Compound & Symmetry & Theory & Remark & Result & expt. \\
\hline
Ba1 Pb1 Pt1 & P2$_1$3 & WC & doubtful: it includes the strain energy of another functional's geometry & enthalpy of formation -0.62 eV per atom & - \\
rhombohedral KNbO3 & R3m & HSE & - & mean atomic volume 13.0 Å^3/atom & KNbO3 (P4mm): volume 12.98 Å³/atom (diffraction) \\
ordered PbGeS$_{0.5}$Se$_{1.5}$ & Cmmm & TASK & doubtful: the gap is so narrow that the bands may be inverted & electron effective mass 0.14 m0 & - \\
Cs2 Ge1 Mg1 & Cmcm & HSE & - & mean atomic volume 43.3 Å^3/atom & - \\